Calculated properties

Cu3AsTe4 [Pmn21, No. 31] by DFT-HSE06 => density of electronic states g(E) within roughly 0.4 eV on either side of the Fermi level 0.226 states/eV per atom
intermetallic MnCo4Al5 (110) surface [P4/mmm, No. 123], 6.0 Å slab by HISS (remark: doubtful: it includes the strain energy of another functional's geometry) => surface energy per unit area 1.6 J/m^2
zirconium lead arsenide Zr5Pb3As [P63/mcm, No. 193], neutral Vac_Pb center, 36 atoms/cell by AM05 => density of electronic states g(E) within roughly 0.4 eV on either side of the Fermi level 0.657 states/eV per atom
In3GaPAs3 [P3m1, No. 156] by PET-OMAD-S (machine-learned potential) => V/N 26 A^3/atom
Pb6S5Te [P-3m1, No. 164], Sb_S center (site 2 of 3), 1 out of 15 by DFT-PBEsol (remark: doubtful) => total spin magnetic moment of the cell 0.365 μB, max. atomic spin moment m_s 0.041 μB
intermetallic Ti3Co2Al [P4/mmm, No. 123] by DFT-PBEsol => net magnetization 0.1 Bohr magnetons per atom
hafnium nickel germanide HfNiGe2 [P4/nmm, No. 129], (100) face, 9.5 Å slab by DFT-PBEsol => surface energy per unit area 1.8 J/m^2
ruthenium platinum nickel silicide RuPtNi2Si8 [P-1, No. 2], Li_Ni center, 1 out of 6 by DFT-r2SCAN => lattice parameter a 3.974 Å, cell parameter along the b axis 6.806 Å, cell parameter along the c axis 6.735 Å, ⟨d⟩ from the doped site to its 8 NNs 2.506 Å, per-atom volume change ΔV/V_0 1.567 %
palladium boride Pd7B3 [P63mc, No. 186], C_B center, 1 out of 12 by DFT-r2SCAN => lattice parameter a 7.635 Å, cell parameter along the c axis 4.879 Å, ⟨d⟩ from the doped site to its 6 NNs 2.160 Å, per-atom volume change ΔV/V_0 0.068 %
KZn2BO3Br2 [R32] by r2SCAN+D3(BJ)-ATM => theoretical widest gap in the density of states around E_F 4.331 eV, theoretical energy separation between the highest filled and lowest empty states 4.331 eV [experiment: optical gap 6.01 eV (UV absorption edge)]
Zr2Ta3C5 [R-3m] by DFT-r2SCAN => formation enthalpy -0.9 eV/atom
intermetallic La2Pd3CuAl4 [P-4m2, No. 115], Ni_Cu center, 1 out of 4 by DFT-HSE06 => substitution energy -0.3 eV
intermetallic TaIr5 (100) surface [Cmmm, No. 65], 5.8 Å slab by HSE12s => electron work function 5.1 eV
AuBi2Sb [R-3m] by SevenNet-l3i5 (machine-learned potential) => single-crystal elastic constant C44 27.40 GPa, ν_VRH 0.380, longitudinal sound velocity v_l (polycrystalline) 2.730 km/s, speed of sound (shear waves, polycrystal) 1.201 km/s, Debye temperature Θ_D from the average sound velocity 131.1 K
intermetallic Co2PtNiAl4 [R-3m, No. 166], neutral Al_Pt center, 32 atoms/cell by DFT-r2SCAN (remark: doubtful) => total spin magnetic moment of the cell 9.412 μB
intermetallic Co5Pd2Ni [R3m, No. 160], Cu_Co center (site 4 of 5), 20% Cu substitution by DFT-PBEsol (remark: doubtful) => density of electronic states g(E) within roughly 0.4 eV on either side of the Fermi level 1.121 states/eV per atom, spin polarization near the Fermi level -64.62 %, total spin magnetic moment of the cell 7.961 μB